DFT results

With hybrid DFT (HSE06), we obtain for trigonal CaSn$_2$Te$_3$ (P-3m1) (-2% biaxial strain in the (0001) plane) a volume of 31.9 Å³ per atom. Calculations on rhombohedral PbHg$_3$Te$_4$ (R3m) with DFT (r2SCAN) yield a volume of 38.4 Å³ per atom. With DFT (r2SCAN), we obtain for cubic Ta$_3$Fe (Pm-3n) a volume of 16.1 Å³ per atom. With GFN1-xTB (tight binding), we obtain for rhombohedral Bi$_3$SbSeTe$_5$ (R3m) (+3% biaxial strain in the (0001) plane) a volume of 30.0 Å³ per atom. With DFT-PBEsol, we obtain for Rb₈SeSTe₂ (P2/m, no. 10) a volume of 44.8 Å³ per atom. Calculations on rhombohedral CaLaPTe (R3m) with DFT (r2SCAN) yield a volume of 30.1 Å³ per atom. With DFT-PBEsol, we obtain for rhombohedral CaRuNi$_3$O$_8$ (R-3m) (remark: doubtful) a volume of 12.0 Å³ per atom. Calculations on triclinic C$_{26}$H$_{10}$F$_2$N$_4$S$_2$ (P-1) (at 1 GPa) with rVV10 yield a volume of 10.4 Å³ per atom. Experimentally, C26H10F2N4S2 (P-1) at ambient pressure has a volume of 11.63 Å³/atom (298 K, diffraction). Calculations on triclinic Ca$_2$CrP$_3$ (P-1) (-3% biaxial strain in the (001) plane) with hybrid DFT (HSE06) yield a volume of 19.5 Å³ per atom. Calculations on tetragonal Hf$_4$Fe$_3$Ir (P4/mmm) with DFT (LDA) yield a volume of 15.0 Å³ per atom. Calculations on CO2 (P42/mnm) with optPBE-vdW yield a volume of 14.6 Å³ per atom. In experiments on CO2 (Pa-3), the volume is 14.82 Å³/atom (150 K, diffraction). Calculations on CdZn3Se3Te (Imm2) with DFT-PBEsol yield a volume of 25.2 Å³ per atom. Calculations on monoclinic As$_2$SSe$_2$ (C2/m) (at 0.5 GPa) with r²SCAN+D4 yield a volume of 23.2 Å³ per atom. Calculations on monoclinic C$_{12}$H$_{12}$Te$_4$ (C2/m) (at 4.5 GPa) with HSE06+D3 yield a volume of 11.1 Å³ per atom. Calculations on monoclinic ReW$_2$S$_6$ (Cm) with r²SCAN+D3(BJ) yield a volume of 17.9 Å³ per atom. With DFT-PBEsol, we obtain for Ge6Se5Te (C2/m) (-3% uniaxial strain along [100]) a volume of 21.9 Å³ per atom.